Calculated properties

silicon carbide (P63mc, no. 186), C-site O impurity at the basal 90° Shockley partial dislocation with Si core, 4H polytype, Burgers vector 1/3⟨1-100⟩, line along ⟨11-20⟩, glide plane (0001), core structure: glide set, with the double-period reconstruction, one defect per 12.3 Å of line by HSE06 on r2SCAN geometries (remark: the same calculation in r2SCAN missed its lab check in Si) => dislocation binding energy with the Fermi level at the middle of the band gap, positive if attractive, defect charge +2 in the bulk and 0 at the dislocation core 0.86 eV, defect–dislocation interaction energy at defect charge q = +2, with attraction counted as positive 0.84 eV, defect–dislocation interaction energy at defect charge q = 0, with attraction counted as positive 2.17 eV
Co (P63/mmc), under a constant hydrostatic pressure of 4 GPa, in tension along [2-1-10], other stresses relaxed, stress and strain counted from the hydrostatic state by PBEsol (remark: not checked against measurements; the functionals may not fail in the same way) => ideal tensile strength (first maximum of the true stress) 14.3 GPa, nominal tensile strain at the stress maximum 8.4 %
amorphous Si3N4, surface groups: 4.3 NH2/nm² + 4.3 NH/nm², H2O adsorbed on a full inhibitor layer of benzotriazole (bound by benzotriazole + NH2* → C6H4N3* + NH3; 3.4 per nm²), surface cell area 1.16 nm², p = 10 Pa by transition-state theory on r2SCAN+rVV10 (remark: this method missed its lab check on layers' densities and losses; one patch of a glass that a learned potential made; the slab has a lower form) => lg θeq for molecular adsorption at 250 °C, with no reactions considered -5.8
surface reaction HCO* → CO* + H* on the Al-terminated γ-TiAl(110) surface by r2SCAN+rVV10//rev-vdW-DF2 (remark: not checked against measurements; the slab's lower magnetic state isn't used) => reaction energy relative to isolated adsorbed species, without coadsorbate interactions -0.23 eV
splitting of Si(OH)3-OSi(OH)3 (model cluster for SiO2) at its Si–O bond by the HF2⁻ anion together with the NH4⁺ cation in aqueous medium, associative mechanism, 3 additional explicit waters, preformed etchant complex at 1 mol/L by ωB97M-V/C-PCM//B3LYP-D4 (remark: this method missed its lab check) => Gibbs free energy barrier at 25 °C (largest rise from the reactants or any preceding minimum) 39.7 kJ mol⁻¹, log10 of the pseudo-first-order Eyring rate constant per bond in s⁻¹ at 25 °C and 1 mol/L preassociated etchant 5.8
the gas-phase dissociation Fe(acac)2 → Fe(acac) + acac, acac: acetylacetonato by PBE0-D3(BJ)//ωB97X-D3(BJ) (remark: not checked against measurements; a ground state's spin is unsure) => dissociation energy at 0 K 4.79 eV
gas-phase conversion of NbCl5 to Nb(SiCl3)Cl4 via silylation by SiHCl3 with release of HCl by CCSD(T)//ωB97X-D3(BJ) (remark: not checked against measurements; its basis overbinds saddles with such heavy atoms, so the barrier is probably too low) => ΔH‡(298 K) relative to separated reactants on the singlet surface 132.4 kJ mol⁻¹
individual Y atom on free-standing graphene with a pore-6 defect (six atoms of one ring removed), its 6 edge atoms each decorated with a single H, at its adsorption site by r2SCAN+rVV10 => Bader effective charge of Y, positive for electron loss 1.16 e, atomic moment of yttrium by Hirshfeld analysis 0.90 μB, total magnetic moment 1 μB, shortest Y–C interatomic distance 2.45 angstrom
F⁻-induced Si–Ge bond scission in the SiGe model cluster SiH(GeH3)F-GeH3 in water, extra explicit waters: 3, etchant: 1 M, mechanism: associative by PBE0-D3(BJ)/SMD//B3LYP-D4 (remark: this method missed its lab check) => Gibbs free energy of association of the separated reactants into the reactant complex at 25 °C 35.0 kJ mol⁻¹, G_rel of the 1st intermediate (adduct, T = 25 °C, referenced to separated reactants) 9.5 kJ mol⁻¹, ΔG of TS2 vs. separated reactants (Si–Ge cleavage, 25 °C) 51.6 kJ mol⁻¹, Gibbs energy of the 2nd intermediate with respect to the infinitely separated reactants at 25 °C (bond ruptured, new group attached to the centre) 46.7 kJ mol⁻¹, ΔG(INT3) vs. separated reactants (bond broken, new group on the center, 25 °C) 44.4 kJ mol⁻¹, Gibbs free energy change at 25 °C from the separated reactants to transition state 4 (H-transfer step) 42.9 kJ mol⁻¹
amorphous Ga-Zn mixed oxide with a molar Ga-to-Zn ratio of 1:5, O atom (bonded to 2 Ga and 1 Zn; 3.72 Å from the defect) at an O vacancy (charge +2; the missing O was bonded to 4 Zn; nearest metals Zn at 2.3 Å, Zn at 2.7 Å, Zn at 2.8 Å, Zn at 3.4 Å and Zn at 3.7 Å) by LAK on r2SCAN geometries (remark: such values missed their lab check; a learned potential made the glass) => ¹⁷O quadrupole coupling constant (C_Q) 4.82 MHz
hcp ruthenium (P63/mmc, no. 194) by rev-vdW-DF2 => average volume per atom 13.6 Å³ per atom; vs measured: volume 13.57 Å³/atom (diffraction)
the gas-phase addition RuOF4 + CH3OH → Ru(CH3O)(OH)F4 by PBE0-D3(BJ)//ωB97X-D3(BJ) (remark: not checked against measurements; spin-contaminated) => enthalpy of reaction at 298 K -32.9 kJ mol⁻¹
amorphous InGaZnO4, In atom (bonded to 5 O; to 6 O without the defect; 2.27 Å from the defect) at an O vacancy (charge 0; the missing O was bonded to 3 In and 1 Ga; nearest metals In at 1.7 Å, In at 2.2 Å, Ga at 2.2 Å, In at 2.3 Å and Ga at 3.5 Å) by HSE06 on r2SCAN geometries (remark: such values missed their lab check, which had only other elements; a learned potential made the glass; it may ionize in a larger cell) => ¹¹⁵In NMR quadrupolar coupling parameter C_Q -162 MHz
unsupported (011) nanosheet comprising 8 cationic layers of orthorhombic Pca21-ZrO2, polarization along c, 1 NH2⁻ adsorbed on the positive surface and 1 H⁺ on the negative surface per 38 Å² cell by r2SCAN+rVV10 (remark: not checked against measurements; rough, as the bare film leaves this phase) => ΔE_rxn per pair of charges added to the faces (clean-slab reference, NH3 consumed, exothermic if negative) -0.402 eV
gaseous Ti(NH2)4, name: tetraamidotitanium by ωB97M-V//ωB97X-D3(BJ) => cation relaxation energy (E_relaxed − E_neutral geometry) -0.89 eV
the aqueous cleavage of the Sn-O bond of Sn(OH)3-OIn(OH)2(H2O) (a cluster model of an oxide of In, Ga, Zn or Sn, such as IGZO or ITO) by F⁻, 3 further explicit waters, etchant at 1 mol/L, a path on which the metal first binds the new group by LC-ωPBE-D3(BJ)/SMD//B3LYP-D4 (remark: this method missed its lab check; the metal has fewer neighbors than in many solids, so may react far more easily than its film; the metal may hold too few waters; ωB97M-V's barriers on metals are below measured ones; forms with a further bridge, which can be much lower, were left out) => Gibbs free energy barrier at 25 °C (largest rise from the reactants or any preceding minimum) 39.2 kJ mol⁻¹, log10 of the Eyring rate constant per bond (s⁻¹) at 25 °C and 1 M etchant 5.9
the reaction AlF* → Al* + F* on Mo(111) by optB88-vdW//rev-vdW-DF2 (remark: this method puts whole depositions too far uphill) => reaction energy relative to isolated adsorbed species, without coadsorbate interactions 0.18 eV
c-indium oxide, Sr_In, In site with S6 symmetry, charge state -1, free-carrier scattering neglected, defect concentration 1 × 10²⁰ cm⁻³ by r2SCAN + T-matrix and Boltzmann transport (remark: this method missed its lab check on dopants that give free carriers; the defect's scattering is probably a little low) => lattice thermal conductivity κL at 300 K including only the force-constant perturbation of the defect 11.6 W/(m·K)
the gas-phase dissociative ionization e⁻ + TaCl4(NMe2) → TaCl4⁺ + NMe2 + 2 e⁻ by r2SCAN-D4//ωB97X-D3(BJ) (remark: not checked against measurements) => thermochemical onset at 0 K 10.16 eV
Zr dopant on the Ti sublattice at the (100)-plane 180° domain wall in tetragonal BaTiO3, coherently strained on SrTiO3, defect in the 0 charge state at (0.5, 0.5, 0.5) of the non-polar reference cell, areal defect density on the wall 1/65 Å⁻² by r2SCAN+rVV10 (remark: not checked against measurements) => defect binding energy at the domain wall, where positive values favor binding 0.028 eV, magnitude of ΔE between the domains on either side of the wall 0.000 eV
(Ga, Ta) co-doped monoclinic ZrO2 (P21/c) with 3.12% Ga and 3.12% Ta on the cation sites, fully relaxed, single Zr30GaTaO64 SQS by PBEsol => average clamped static dielectric constant 20.9, smallest principal value of εr^S (static) 17.2, ε2^S (static, ε1^S ≤ ε2^S ≤ ε3^S, principal values) 21.8, highest principal static relative permittivity at constant strain 23.8
alpha-quartz SiO2 (P3221), vacancy of Si, charge -3, spin 1/2, about C1 symmetry, nucleus: O with 2 Si at 1.59 to 1.65 Å, 4.97 Å from the atom with the most spin by PBEsol on HSE06 geometries (remark: HSE06, which gave the structure, may spread the hole too far) => Fermi contact hyperfine coupling a_iso of ¹⁷O -16.1 MHz, ¹⁷O anisotropic hfi parameter (A∥ − a)/2 -3.24 MHz, eQV_zz/h at the ¹⁷O nucleus -5.24 MHz, Voronoi spin population of the atom 0.020 electrons
a-Al2O3 (7.2 OH/nm²), C atom (bonded to H and 2 O) of intact adsorbed HCOOH, adsorbate coverage of 0.90 per nm² by HSE06 ΔSCF on r2SCAN+rVV10 geometries (remark: one small patch, and a learned potential made the glass; the surface is metastable, as it has a lower form; at best metastable, as a reacted form is lower; less sure, as electrons probably drifted into a level that the hole pulls down) => EB(C 1s) (adsorbate-free surface E_vac = 0, calibrated to one experimental line) 295.37 eV
4-layer stack of BN in Ab Bc Ab Ba stacking, stacking sequence read from the bottom up, capital letters denote anions by HSE06-D3(BJ) on r2SCAN+rVV10 geometries (remark: not checked against measurements) => Δφ (electrostatic potential in vacuum, above minus below) -4.3 mV, P_2D (out of plane, positive upward) -0.038 pC/m